DFT results

compound  symmetry  experiment  method  result
NaInSe₂O₆  Pnma, #62  -  r2SCAN  mean atoms-in-molecules (AIM) basin volume for Na 9.7 Å^3; mean atoms-in-molecules (AIM) basin volume for In 11.6 Å^3; mean atoms-in-molecules (AIM) basin volume for Se 15.6 Å^3; mean atoms-in-molecules (AIM) basin volume for O 15.4 Å^3
Sc3Mg2In  P4/mmm  -  r2SCAN  volume per atom 22.9 Å3/atom
Ba2VO3F  Pmmn  -  r2SCAN+U  net spin moment 0.00 Bohr magnetons per atom
Pd₁₃Fe  C2/m, #12  -  r2SCAN  volume per atom 15.2 Å3/atom
C₆H₃ClF₅N  P1̄, #2  volume 12.79 Å³/atom (173 K, diffraction)  r2SCAN+rVV10  volume per atom 12.0 Å3/atom
Zn₃Cu₁₂Ge  P4/mmm, #123  -  r2SCAN  Ge 4p electron count per atom (filled states) 3.5; barycentre of the filled part of the Ge 4p band referenced to the Fermi energy -4.29 eV
Bi₂Sr₃Te₂S₄  R3̄m, #166  -  r2SCAN shifted to the HSE06 gap + SOC  refractive index in the long-wavelength limit 3.27; electronic contribution to the dielectric constant 10.7; refractive index at a wavelength of 589 nm 3.54; optical anisotropy Δn in the long-wavelength limit 0.418; birefringence at 589 nm 0.011; lowest photon energy with direct absorption coefficient α_dir ≥ 1 μm⁻¹ 0.70 eV
MgZrCl6  P-31c  -  r2SCAN+rVV10  minimum Zr–Cl interatomic distance 2.48 Å; minimum Mg–Cl interatomic distance 2.50 Å
TaCoTe₄  Pmn2₁, #31  -  r2SCAN+rVV10  elastic constant C11 121 GPa; elastic constant C12 25.7 GPa; elastic constant C13 17.2 GPa; elastic constant C22 96.4 GPa; elastic constant C23 19.7 GPa; elastic constant C33 37.2 GPa
Ni₃Ba  R3̄m, #166  -  r2SCAN  bulk modulus K 79 GPa
TiNb11  Cmmm  -  r2SCAN  N(EF) 1.50 per eV per atom
C7H8CuIN2O  P-1  -  r2SCAN+rVV10  C 2p electron count per atom (filled states) 2.6; mean energy of the filled carbon 2p states measured from the valence band edge -5.97 eV; O 2p electron count per atom (filled states) 4.4; mean energy of the filled oxygen 2p states measured from the valence band edge -5.84 eV; I 5p electron count per atom (filled states) 5.6; mean energy of the filled iodine 5p states measured from the valence band edge -2.21 eV